{"compound": "Ca5Mg3Si4", "space_group": "P-43m, #215", "method": "r2SCAN", "highest Gamma-point phonon wavenumber of the calculated cell [cm⁻¹]": 291.1, "Mg2Si–Ca2Si mixing energy (Fm-3m endmembers as reference) [meV per atom]": 4.566}
{"compound": "TaNbIr4Al6", "space_group": "I4/mmm", "method": "HISS", "average volume per atom [Å³/atom]": 14.2}
{"compound": "strontium aluminate", "space_group": "Pnma, #62", "system": "at 10 GPa", "method": "DD-r2SCANH", "calculated Eg^dir [eV]": 7.867, "experiment": "SrAl2O4 (P21) at ambient pressure: optical gap = 6.5 eV (onset of fundamental absorption in VUV spectra)"}
{"compound": "MgTi2Pt3", "space_group": "P4/mmm", "method": "r2SCAN", "lowest optical phonon frequency at Γ (imaginary shown as negative) [cm⁻¹]": 64.78}
{"compound": "ZnAg", "space_group": "P4/nmm, #129", "method": "r2SCAN+D4", "DOS near EF (about ±0.2 eV) [states/eV per atom]": 0.244}
{"compound": "Ba2SrCaSe4", "space_group": "P2/m", "method": "PBEsol", "static k value": 13.2}
{"compound": "B2NAs", "space_group": "P-4m2", "system": "+1.6% uniaxial strain along [001], other dimensions held", "method": "r2SCAN+rVV10", "strain energy per atom [meV per atom]": 3.350, "uniaxial stress (tension positive) [GPa]": 7.289}
{"compound": "LaAlWO6", "space_group": "P312", "method": "r2SCAN", "static k value": 26.8}
{"compound": "BaRaSe2", "space_group": "Pmmm, #47", "system": "3 + 3 superlattice", "method": "PBEsol", "compression modulus [GPa]": 39}
{"compound": "YAl2GaN4", "space_group": "Pm, #6", "method": "r2SCAN", "formation enthalpy [eV atom⁻¹]": -1.24}
{"compound": "K2Li4LaAcAs4", "space_group": "C2/m, #12", "method": "PBEsol", "longitudinal wave speed cL in a polycrystal [km/s]": 3.869, "transverse acoustic velocity vT in polycrystalline form [km/s]": 2.437, "Debye temperature ΘD from the average sound velocity [K]": 274.4}
{"compound": "LaMn2AlGaB", "space_group": "P4mm, #99", "method": "r2SCAN", "remark": "doubtful", "formation enthalpy [eV atom⁻¹]": -0.39}
{"compound": "mercury(II) molybdate", "space_group": "C2/c, #15", "system": "+0.8% uniaxial strain along [100]", "method": "PBEsol", "strain energy per atom [meV per atom]": 0.378, "uniaxial stress (tension positive) [GPa]": 1.125}
{"compound": "MgHfZnGa", "space_group": "Pmmm, #47", "method": "r2SCAN+SOC", "average volume per atom [Å³/atom]": 17.3}
{"compound": "Ru3Ga", "space_group": "Fm-3m, #225", "system": "on the lattice of Fe3Ga", "method": "LDA", "lowest optical phonon frequency at Γ (imaginary shown as negative) [cm⁻¹]": 297.1}
{"compound": "Ti3Pd5", "space_group": "P4/mmm", "system": "+1.6% biaxial strain in the (110) plane", "method": "r2SCAN", "remark": "without LO-TO splitting", "highest optical phonon frequency at Γ [cm⁻¹]": 252}
{"compound": "ScAg3As2O8", "space_group": "C2/m, #12", "system": "at 8 GPa", "method": "SevenNet-0 (machine-learned potential)", "average volume per atom [Å³/atom]": 12.9}
{"compound": "Ba3CaSe4", "space_group": "P4/mmm", "system": "-4.5% uniaxial strain along [110]", "method": "r2SCAN+D3(BJ)-ATM", "strain energy per atom [meV per atom]": 24.34, "uniaxial stress (tension positive) [GPa]": -5.564}
{"compound": "γ-Nb4N3", "space_group": "I4/mmm", "method": "SG4", "DOS near EF (about ±0.2 eV) [states/eV per atom]": 0.395}
{"compound": "Zn2BiS", "space_group": "R-3m, #166", "method": "PBEsol", "compression modulus [GPa]": 69}
{"compound": "Ba4H4At3I", "space_group": "I4mm", "method": "DD-r2SCANH", "calculated Eg^dir [eV]": 4.383}
{"compound": "TiRhP", "space_group": "F-43m, #216", "method": "PET-OMat-S (machine-learned potential)", "remark": "without LO-TO splitting", "highest optical phonon frequency at Γ [cm⁻¹]": 278}
{"compound": "Ir4Bi4TeSe3", "space_group": "R3, #146", "method": "PET-OMAD-S (machine-learned potential)", "compression modulus [GPa]": 125}
{"compound": "BiGeSbSe4", "space_group": "R3m, #160", "method": "r2SCAN+rVV10", "formation enthalpy [eV atom⁻¹]": -0.28}